Computed values

LiBC (P63/mmc, hexagonal), (11-20)-oriented surface by DD-RSH-CAM, as a correction to r2SCAN (remark: about 0.9 eV more on a face of like energy) -> E_vac − E_VBM (DD-RSH-CAM) 4.17 eV, DD-RSH-CAM electron affinity 2.53 eV
ZnSnSbP (Cc) by DFT-r2SCAN -> D_calc 5.24 g/cc, energy relative to competing phases 27 meV atom⁻¹, E_coh per atom 2.83 eV/atom
spinel HgIn2S4 by DFT-r2SCAN -> magnetization M 0.00 Bohr magnetons per atom
Al2SnO5 (Cmcm) by evGW0 from r2SCAN -> minimum direct band gap (evGW0) 6.67 eV
Pd3HgPbSe2 (R-3m), (0001) surface by DFT-r2SCAN -> vacuum work function 4.73 eV
Ba2Hf3O8 (C2/m, monoclinic), (100)-oriented surface by DFT-r2SCAN -> E_vac − E_VBM 3.32 eV
M-LiTa3O8 by r2SCAN+rVV10 -> B0 126 GPa
W4Cr5 (I4/mmm, tetragonal) by DFT (LDA) -> D_calc 14.09 g/cc, energy relative to competing phases 109 meV atom⁻¹, Fermi-level density of states 0.58 per eV per atom
RaNb2O6 (P21/c, monoclinic), (100)-oriented surface by DFT-r2SCAN -> γ_surf 0.79 J m-2
CaSi2O5 (P-1) by r2SCAN+rVV10 -> mean atomic volume 10.2 Å^3/atom [measured: CaSi2O5 (C2/c): volume = 10.00 Å³/atom (diffraction)]
Bi4CdTe7 (P-3m1, trigonal) by the study of doping limits (r2SCAN+rVV10, against HSE06's band edges) -> n-type dopability limit below the conduction-band minimum (CBM) 0.216 eV, p-type Fermi level limit above Ev 0.36 eV
SrTh3As4 (Pmmm, orthorhombic) by r2SCAN+rVV10 -> magnetization M 0.00 Bohr magnetons per atom
Ti8Si (I4/mmm, tetragonal), (110)-oriented surface by DFT-r2SCAN -> vacuum work function 4.21 eV
AlTeBr (Pnma, orthorhombic) by r2SCAN+rVV10 -> magnetization M 0.00 Bohr magnetons per atom
Ca3HfSi2O9 (P21/c, monoclinic) by PBEsol ΔSCF, scaled to measurement -> estimated lowest 4f→5d absorption energy of Ce³⁺ 3.37 eV
Ba7Ir6O19 (C2/m, monoclinic) by DFT-r2SCAN -> magnetization M 0.00 Bohr magnetons per atom
CuAg24Sn7 (Imm2, orthorhombic) by DFT-r2SCAN -> shear modulus μ 26 GPa, Young's modulus 71 GPa
Lu17Al6HfO36 (P1, triclinic) by DFT-r2SCAN (remark: the magnetic order is undecided) -> magnetization M 0.02 Bohr magnetons per atom
KMgP (P4/nmm, tetragonal), (001)-oriented surface by r2SCAN+rVV10 -> CBM depth below vacuum (semi-local functional) -0.46 eV, semi-local DFT ionization potential (IP) 2.03 eV
PtGe2Si21O48 (C2, monoclinic) by DFT-HSE06 -> calculated bandgap 2.14 eV
La2Mo2O9 (P1, triclinic), (100)-oriented surface by r2SCAN+rVV10 -> γ_surf 0.79 J m-2
CaBi6O4(PO4)4 (P-1, triclinic) by DFT-HSE06 -> mean atomic volume 13.7 Å^3/atom [measured: volume = 13.41 Å³/atom (293 K, diffraction)]
Hf2AlN MAX phase, elements: metals by DFT-r2SCAN -> formation energy of the most stable exchange antisite pair 2.76 eV
ScNbO4 (C2/m, monoclinic) by DFT-HSE06 -> ΔHf -3.22 eV/atom
SrNi2P2 (I4/mmm, tetragonal) by r2SCAN+rVV10 -> ΔHf -0.88 eV/atom
Pr2Ir3Al (P63/mmc, hexagonal), (10-13)-oriented surface by DFT-PBEsol -> γ_surf 1.73 J m-2
Sr7PbW16O48 (C2/m) by r2SCAN+U -> shear modulus μ 39 GPa, Young's modulus 104 GPa
ZrGeTe3 (Pnma) by the study of doping limits (r2SCAN+rVV10, against HSE06's band edges) -> n-type dopability limit below the conduction-band minimum (CBM) -0.18 eV, p-type Fermi level limit above Ev -0.38 eV
K2ZrI6 (R-3, rhombohedral) by HSE06+D3 -> calculated Eg^dir 2.65 eV, calculated band gap with SOC 2.34 eV, D_calc 4.41 g/cc, energy relative to competing phases 17 meV atom⁻¹
ErAgS2 (I41md, tetragonal) by r2SCAN+rVV10 -> mean atomic volume 21.1 Å^3/atom
Hf2TcRh (Fm-3m, cubic) by DFT-r2SCAN -> shear modulus μ 97 GPa, Young's modulus 249 GPa
stannite-type CuZn2InSe4, (110)-oriented surface by r2SCAN+rVV10 -> CBM depth below vacuum (semi-local functional) 4.49 eV, semi-local DFT ionization potential (IP) 5.31 eV